Calculated properties

GdScO3 [Pnma], -1% biaxial strain in the (001) plane; SevenNet-0 (machine-learned potential); atomic volume: 13 Å3/atom [measured: unstrained GdScO3 (Pnma): volume = 12.47 Å³/atom (diffraction)]